Calculated properties

compound; space group; system; theory; result; lab value
KAlGe; P-6m2; temperature: 300, grain: 50; Boltzmann equation in r²SCAN; "average κL at room temperature (BTE, r2SCAN) 5.65 W m-1 K-1; smallest principal value of the lattice thermal conductivity tensor at room temperature from the Boltzmann transport equation with r²SCAN 1.83 W m-1 K-1; r2SCAN Boltzmann-transport lattice thermal conductivity anisotropy (highest/lowest direction) at room temperature 4.12; average phonon linewidth-to-frequency ratio at room temperature from the Boltzmann transport equation with r2SCAN 1.5 %; off-diagonal share of the lattice thermal conductivity at room temperature from r2SCAN Boltzmann transport 1 %; r2SCAN lattice thermal conductivity at room temperature for a grain size of 50 nm 3.2 W m-1 K-1"; -
K3Na3Sb2; P21/m; temperature: 300; Boltzmann equation in r²SCAN+rVV10; "average κL at room temperature (BTE, r2SCAN) 0.70 W m-1 K-1; smallest principal value of the lattice thermal conductivity tensor at room temperature from the Boltzmann transport equation with r²SCAN 0.57 W m-1 K-1; r2SCAN Boltzmann-transport lattice thermal conductivity anisotropy (highest/lowest direction) at room temperature 1.45"; -
AlRhO3; R3m; temperature: 300, grain: 20; Boltzmann equation in r²SCAN; "average κL at room temperature (BTE, r2SCAN) 90.39 W m-1 K-1; r2SCAN lattice thermal conductivity at room temperature for a grain size of 20 nm 18.0 W m-1 K-1"; -
LiSi6As3; Cc; temperature: 300, grain: 50; Boltzmann equation in r²SCAN; "average κL at room temperature (BTE, r2SCAN) 14.84 W m-1 K-1; smallest principal value of the lattice thermal conductivity tensor at room temperature from the Boltzmann transport equation with r²SCAN 11.32 W m-1 K-1; r2SCAN Boltzmann-transport lattice thermal conductivity anisotropy (highest/lowest direction) at room temperature 1.69; average phonon linewidth-to-frequency ratio at room temperature from the Boltzmann transport equation with r2SCAN 0.5 %; off-diagonal share of the lattice thermal conductivity at room temperature from r2SCAN Boltzmann transport 1 %; r2SCAN lattice thermal conductivity at room temperature for a grain size of 50 nm 4.2 W m-1 K-1"; -
CaZr2I4Cl2; P-3m1; temperature: 300; Boltzmann equation in r²SCAN+rVV10; average κL at room temperature (BTE, r2SCAN) 5.98 W m-1 K-1; -
Na2BaSnS4; I-42d; temperature: 300; Boltzmann equation in r²SCAN; average κL at room temperature (BTE, r2SCAN) 0.90 W m-1 K-1; -
BaNiO2; Cmcm; temperature: 300; Boltzmann equation in r²SCAN+rVV10; average κL at room temperature (BTE, r2SCAN) 6.97 W m-1 K-1; -
RhBO3; R-3c; temperature: 300, grain: 20; Boltzmann equation in r²SCAN; "average κL at room temperature (BTE, r2SCAN) 63.10 W m-1 K-1; r2SCAN lattice thermal conductivity at room temperature for a grain size of 20 nm 11.7 W m-1 K-1"; -
Li2PtO2; Immm; temperature: 300, grain: 20; Boltzmann equation in r²SCAN; "average κL at room temperature (BTE, r2SCAN) 14.12 W m-1 K-1; direction-averaged κL (r2SCAN, phonon BTE, 300 K, grain size 20 nm) 5.71 W m-1 K-1"; -
Ce2N2Te; I4/mmm; temperature: 300; Boltzmann equation in r²SCAN; average κL at room temperature (BTE, r2SCAN) 8.29 W m-1 K-1; -
hexagonal Li3Sb; -; -; Boltzmann equation in r²SCAN; average κL at room temperature (BTE, r2SCAN) 2.86 W m-1 K-1; Li3Sb (Fm-3m): thermal conductivity 2 W/(m K) (polycrystal, 98% dense, 300 K, less the electrons' part, laser flash with Dulong-Petit heat capacity)
Zr2N2Se; P63/mmc; temperature: 300; Boltzmann equation in r²SCAN; "average κL at room temperature (BTE, r2SCAN) 18.25 W m-1 K-1; lowest directional κL at room temperature (r2SCAN) 12.21 W m-1 K-1; lattice thermal conductivity anisotropy κ_max/κ_min at room temperature (r2SCAN) 1.7; mean fractional phonon linewidth ⟨Γ/ω⟩ at room temperature from r²SCAN 0.9 %; off-diagonal share of the lattice thermal conductivity at room temperature from r2SCAN Boltzmann transport 1 %"; -
TbOBr; P4/nmm; temperature: 300; Boltzmann equation in r²SCAN+rVV10; "average κL at room temperature (BTE, r2SCAN) 7.12 W m-1 K-1; smallest principal value of the lattice thermal conductivity tensor at room temperature from the Boltzmann transport equation with r²SCAN 1.11 W m-1 K-1; maximum-to-minimum directional phonon thermal conductivity ratio at room temperature from vdW-corrected r²SCAN 9.1; mean relative phonon linewidth at room temperature (dispersion-corrected r2SCAN) 1.3 %; off-diagonal share of the lattice thermal conductivity at room temperature from r2SCAN Boltzmann transport 1 %"; -
SrZn2As2; P-3m1; temperature: 300, grain: 50; Boltzmann equation in r²SCAN+rVV10; "average κL at room temperature (BTE, r2SCAN) 5.66 W m-1 K-1; κph at room temperature including boundary scattering in 50 nm grains (r2SCAN with a dispersion correction) 3.0 W m-1 K-1"; -
CsIn3Ga2Te8; C2/m; temperature: 300; Boltzmann equation in r²SCAN+rVV10; average κL at room temperature (BTE, r2SCAN) 0.66 W m-1 K-1; -
Sr3OI3Cl; P-1; temperature: 300; Boltzmann equation in r²SCAN; "average κL at room temperature (BTE, r2SCAN) 0.40 W m-1 K-1; smallest principal value of the lattice thermal conductivity tensor at room temperature from the Boltzmann transport equation with r²SCAN 0.27 W m-1 K-1; r2SCAN Boltzmann-transport lattice thermal conductivity anisotropy (highest/lowest direction) at room temperature 1.97; average phonon linewidth-to-frequency ratio at room temperature from the Boltzmann transport equation with r2SCAN 6.1 %; off-diagonal share of the lattice thermal conductivity at room temperature from r2SCAN Boltzmann transport 37 %"; -